Formula & Symmetry & Case & Method & Result & lab value \\
\hline
KMgBN$_{2}$ & I-4m2 & - & HSEsol & theoretical smallest direct gap 2.457 eV & - \\
KAgSnF$_{6}$ & P312 & - & SCAN0 & theoretical smallest direct gap 5.470 eV & - \\
Cd$_{3}$Zn$_{2}$S$_{4}$Te & R3m & - & AM05 & theoretical smallest direct gap 0.294 eV & - \\
Li$_{2}$H$_{4}$O$_{2}$BrI & Pmm2 & +1% uniaxial strain along [001], other dimensions held & GW (G₀W₀@r²SCAN) & theoretical smallest direct gap 6.460 eV & - \\
Na$_{2}$HfI$_{6}$ & R-3 & - & DFT (LDA) & theoretical smallest direct gap 2.042 eV & - \\
SrGa$_{4}$O$_{7}$ & C2/c & - & r²SCAN+D4 & theoretical smallest direct gap 3.212 eV & - \\
Ga$_{5}$P$_{3}$As$_{2}$ & Cm & at 2 GPa & DD-r²SCANH+SOC & theoretical smallest direct gap 2.397 eV & GaP0.6As0.4 (alloy, F-43m): smallest direct gap = 2.16 eV (polycrystal, 1e+17 carriers per cm³, 300 K, electroreflectance) \\
MgCd$_{7}$S$_{8}$ & P3m1 & - & DFT-HSE06 & theoretical smallest direct gap 2.431 eV; hole mass (harmonic mean over directions) 0.454 m_e & - \\
CrCl3 & R-3c & on the lattice of MoCl3 & DFT (LDA) & theoretical smallest direct gap 0.896 eV & unstrained CrCl3 (monoclinic layered, C2/m): optical gap = 3.1 eV (optical transmission) \\
cubic CdF$_{2}$ & - & - & DD-r²SCANH & theoretical smallest direct gap 8.013 eV & smallest direct gap = 8.4 eV \\
CdAl2O4 & P-42m & - & DFT-HSE06 & theoretical smallest direct gap 4.181 eV & - \\
Ge$_{2}$HfN$_{4}$ & R3m & - & DFT (LDA) & theoretical smallest direct gap 0.986 eV & - \\